First-principles data

Formula  Symmetry  Method  E_form [eV per atom]  measured
willemite-II Si3N4  I-43d  SevenNet-0+D3(BJ) (machine-learned potential)  -1.20  Si3N4 (P63): formation enthalpy = -828 kJ/mol (powder, 298.15 K, fluorine combustion calorimetry)